DFT results

Formula & Symmetry & System & Method & Remark & Result & experiment \\
\hline
GdY$_{3}$Al$_{4}$O$_{12}$ & Pm & - & SevenNet-0 (machine-learned potential) & - & V/N 11 A^3/atom & - \\
Cr3Si-type Ti$_{3}$Pt & - & +0.75% shear strain between [110] and [001] & r2SCAN meta-GGA & - & average nearest-neighbour interatomic distance 2.585 angstrom; minimum first-shell distance around Ti 2.513 angstrom; longest Ti–X distance (X = first-shell neighbor) 3.086 angstrom & - \\
rhombohedral BaTiO$_{3}$ & - & - & HSE06 hybrid DFT & doubtful: it includes the strain energy of another functional's geometry & E − E(Amm2) -0.56 meV atom⁻¹ & - \\
ScTiPd & P-62m & - & r2SCAN+rVV10 & - & V/N 18 A^3/atom & - \\
L12 PtNi$_{3}$ & - & spins ferromagnetic & vdW-DF-cx & - & N(E) within ~0.4 eV of E$_{F}$ 1.545 states/eV per atom; spin polarization P close to the Fermi level -46.73 %; maximum site-projected spin moment 0.665 μ_B & - \\
ScB$_{2}$C & Pmma & - & PET-OMat-S (machine-learned potential) & - & V/N 10 A^3/atom & - \\
Sn$_{2}$Zn$_{5}$S$_{7}$ & R3m & - & DFT (PBEsol) & - & enthalpy of formation -0.6 eV/atom & - \\
Pb$_{2}$CdSnS$_{4}$ & P4mm & +0.5% biaxial strain in the (001) plane & WC & - & V/N 24 A^3/atom & - \\
Ba$_{6}$Mo$_{3}$O$_{14}$ & P3 & - & SevenNet-l3i5 (machine-learned potential) & without LO-TO splitting & ω$_{max}$(Γ) 818 cm^-1 & - \\
C5H5Cl3Ti & P21/m & at 1 GPa & HSE06+D3(BJ) & doubtful & harmonic mean of the directional hole effective masses 3.399 m_e & - \\
ordered Fe$_{3}$Sn$_{0.5}$Si$_{0.5}$ & P4/mmm & no spin & PBEsol+SOC & - & N(E) within ~0.2 eV of E$_{F}$ 1.992 states/eV per atom; energy difference E − E(FM start) 213.9 meV per Fe atom & - \\
Pt3AgCu4 & Pmm2 & - & HSE06 hybrid DFT & - & N(E) within ~0.2 eV of E$_{F}$ 0.321 states/eV per atom & - \\
MgLaYO$_{4}$ & Aem2 & on the lattice of MgLaScO4 & HSE06 hybrid DFT & - & calculated lowest direct bandgap 5.564 eV & - \\
CoIr$_{3}$ & I4/mmm & on the lattice of CoPt3 & DFT (PBEsol) & - & calculated energy gap 0.0 eV & - \\
Pd2CoNiSb8 & P-1 & -0.75% biaxial strain in the (001) plane & DFT (PBEsol) & - & V/N 21 A^3/atom & - \\
monoclinic FeNbO$_{4}$ & P2/c & +2% biaxial strain in the (001) plane & r2SCAN meta-GGA & - & V/N 11 A^3/atom & unstrained FeNbO4 (P2/c): volume = 10.82 Å³/atom (diffraction) \\
defect chalcopyrite HgGa$_{2}$Se$_{4}$ & - & +3% uniaxial strain along [001], other dimensions held & r2SCAN meta-GGA & - & average nearest-neighbour interatomic distance 2.473 angstrom; minimum first-shell distance around Hg 2.691 angstrom; longest Hg–X distance (X = first-shell neighbor) 2.691 angstrom & - \\
Cd$_{5}$HgS$_{3}$Se$_{3}$ & P3m1 & - & Stillinger-Weber (force field) & - & lowest optical phonon frequency at Γ (imaginary shown as negative) 34.30 cm^-1 & - \\
CrMo3 & Fm-3m & at 5 GPa & WC & doubtful & average electron speed at the Fermi level 3.629 10⁵ m/s & - \\
RbCrVCl$_{6}$ & P-31c & +1.5% biaxial strain in the (0001) plane, other dimensions held & r2SCAN meta-GGA & - & magnetization M 0.7 μB per atom & - \\
Pt$_{2}$In & P6$_{3}$/mmc & on the lattice of Ni2In & AM05 & - & N(E) within ~0.2 eV of E$_{F}$ 0.277 states/eV per atom & - \\
Nb$_{3}$S$_{2}$ & I4/mmm & - & GFN1-xTB (tight binding) & doubtful: it relaxed to a cell whose proportions differ from the given one's by over 8% & elastic tensor component C$_{33}$ 127.8 GPa; elastic tensor component C$_{44}$ 40.67 GPa; Poisson's ratio (Voigt–Reuss–Hill average) 0.278 & - \\
Cs$_{2}$NaIrO$_{6}$ & Fm-3m & - & DFT-LDA & - & calculated energy gap 0.5 eV & - \\
SrAl$_{2}$ZrO$_{6}$ & R32 & - & SevenNet-l3i5+D3(BJ) (machine-learned potential) & - & lowest optical phonon frequency at Γ (imaginary shown as negative) -212.0 cm^-1 & - \\
YCoC & P42/mmc & - & r2SCAN meta-GGA & - & N(E) within ~0.2 eV of E$_{F}$ 0.452 states/eV per atom; spin polarization P close to the Fermi level -20.46 %; VRH shear modulus G 66.38 GPa; Young's modulus (Voigt–Reuss–Hill average) 169.6 GPa; elastic tensor component C$_{11}$ 283.9 GPa; elastic tensor component C$_{12}$ 57.61 GPa & - \\
BaP$_{2}$O$_{4}$H$_{4}$ & Ccce & +1% uniaxial strain along [001], other dimensions held & GW (G0W0 from PBEsol) & - & calculated energy gap 7.5 eV & - \\
Ti2FeCo & P4/mmm & - & MACE-MPA-0 (machine-learned potential) & - & enthalpy of formation -0.4 eV/atom & - \\
VPt$_{2}$S$_{6}$ & R-3 & spins alternating (0001) planes & r2SCAN meta-GGA & - & calculated energy gap 0.0 eV & - \\
Cd$_{7}$S$_{3}$SeTe$_{3}$ & R3m & - & DFT (PBEsol) & - & V/N 23 A^3/atom & - \\
Cs3Au2I & C2/m & C2/m order & HSE06 hybrid DFT & - & density ρ 4.641 g/cc; average nearest-neighbour interatomic distance 3.764 angstrom; a-axis length 9.300 angstrom; lattice parameter b 16.12 angstrom; lattice parameter c 9.311 angstrom; interaxial angle β in the conventional cell 109.5 degrees & - \\
TaWN$_{2}$ & P-3m1 & - & r2SCAN meta-GGA & - & enthalpy of formation -0.7 eV/atom & - \\
La4SnSbTe2 & P2/m & on the lattice of La4SnAsTe2 & DFT-LDA & - & N(E) within ~0.2 eV of E$_{F}$ 0.322 states/eV per atom & - \\